Crystal  Symmetry  Case  measured  Functional  Remark  Result
trigonal Y7Ni4As6  P-3m1  -  -  the learned potential PET-OMATPES, at its own relaxed structure and not DFT's  -  average atomic volume at the MLIP-relaxed geometry 20.94 Å3/atom; energy of formation from structural optimisation using only a machine-learning force field -1.302 eV/atom; distance to the convex hull for the structure optimised solely with a machine-learnt potential 85 meV atom⁻¹
hexagonal BaPb2P2  P63/mmc  -  -  rev-vdW-DF2  -  ρ_calc 6.12 g cm⁻³; formation energy ΔEcp relative to the most competing phases 42 meV atom⁻¹; total DOS at the Fermi energy 0.00 per eV per atom
NiGa2Se4  P1  -  -  DFT (r2SCAN)  the magnetic order is undecided  net magnetization 0.00 μB/atom
tetragonal LiRuO2F2  P-421m  -  -  DFT (r2SCAN)  -  maximum altermagnetic splitting ΔE_max 0.58 eV; avg. altermagnetic splitting ΔE_avg 0.161 eV; E(lowest non-altermagnetic order) − E(lowest altermagnetic order) 0.0 meV per magnetic atom
cubic Cs2YIO6  Fm-3m  -  -  r2SCAN+rVV10  -  V/N 15.2 Å3/atom
SrCoO2  I-42d  -  -  r2SCAN+U  -  calculated band gap Eg 2.68 eV
orthorhombic Ni3B4  Immm  -  -  DFT (PBE)  -  V/N 8.0 Å3/atom
FeCl3  P63/mcm  -  -  r2SCAN+rVV10  -  net magnetization 0.00 μB/atom
monoclinic Ra2SbSe  C2/m  -  -  DFT (r2SCAN)  -  ρ_calc 6.42 g cm⁻³; formation energy ΔEcp relative to the most competing phases 66 meV atom⁻¹; cohesion energy 3.61 eV/atom
NaPtAs  P4/nmm  -  -  DFT (r2SCAN)  -  net magnetization 0.00 μB/atom
orthorhombic Li3FeN2  Ibam  -  -  hybrid DFT (HSE06)  -  calculated minimum direct energy gap 3.38 eV; ρ_calc 3.11 g cm⁻³
monoclinic PdTa2S6  C2/m  -  -  DFT (PBEsol)  -  ρ_calc 6.29 g cm⁻³; total DOS at the Fermi energy 0.14 per eV per atom
hexagonal CsBiF4  P63/mmc  -  -  hybrid DFT (HSE06)  -  calculated band gap Eg 6.26 eV
orthorhombic La2Ni3As4  C222  -  -  DFT (r2SCAN)  -  modulus of elasticity in shear 56 GPa
K2AgAs  Cmcm  -  -  DFT (PBE)  -  formation energy per atom -0.41 eV/atom
orthorhombic YPS  Pnma  -  -  r2SCAN+rVV10  -  calculated band gap Eg 0.47 eV
β-FeP4  C2/c  -  volume 14.55 Å³/atom (diffraction)  DFT (r2SCAN)  -  V/N 14.5 Å3/atom
monoclinic MgGaSiN3  Cc  -  -  hybrid DFT (HSE06)  -  net magnetization 0.00 μB/atom
monoclinic CoGe  C2/m  -  -  DFT (r2SCAN)  -  V/N 13.0 Å3/atom
h-MnInO3  P63cm  -  -  r2SCAN+U  -  ρ_calc 6.24 g cm⁻³; formation energy ΔEcp relative to the most competing phases 0 meV atom⁻¹
CrVO4-type InVO4  -  temperature: 800  -  PET-MAD corrected by r2SCAN, by classical dynamics at 300 K  -  coefficient of linear thermal expansion (CLTE) at room temperature from MD simulations using a DFT-corrected machine-learning potential 6.9 ppm/K
orthorhombic AgF2  Immm  -  AgF2 (orthorhombic, Pbca): ordered moment 0.66 μB (for Ag, 4.2 K)  r2SCAN+rVV10  -  max. atomic moment 0.54 Bohr magnetons; saturation magnetic polarisation Js 0.00 T; E(lowest non-FM order) − E(FM) -22 meV per magnetic atom
defect chalcopyrite HgIn2Se4  -  start: r²SCAN  band gap 1.58 eV (experimental column of Table 2)  GW (G0W0@r2SCAN)  -  calculated band gap Eg 1.64 eV
triclinic CaSn2F6  P-1  -  -  r2SCAN+rVV10  -  formation energy per atom -3.06 eV/atom
cubic Zr5Ir6Ge6  Im-3m  -  -  DFT (PBE)  -  ρ_calc 11.65 g cm⁻³; formation energy ΔEcp relative to the most competing phases 120 meV atom⁻¹; cohesion energy 6.44 eV/atom; total DOS at the Fermi energy 0.49 per eV per atom
rhombohedral NaTlF2  R-3m  -  -  DFT (r2SCAN)  -  V/N 16.3 Å3/atom
ZrPtSn  F-43m  -  -  DFT (r2SCAN)  -  formation energy per atom -1.15 eV/atom
monoclinic LiTlF2  C2/c  -  -  DFT (PBE)  -  V/N 16.4 Å3/atom
Ga3O2  P-3m1  -  -  DFT (r2SCAN)  -  net magnetization 0.00 μB/atom
hexagonal NaBC  P-6m2  -  -  r2SCAN+rVV10  -  ρ_calc 2.69 g cm⁻³; formation energy ΔEcp relative to the most competing phases 14 meV atom⁻¹; cohesion energy 5.17 eV/atom
tetragonal Cs2NaI7  I4/mmm  -  -  r2SCAN+rVV10  -  formation energy per atom -0.88 eV/atom
tetragonal MnTc2N3  P4/mmm  -  -  DFT (r2SCAN)  -  net magnetization 0.00 μB/atom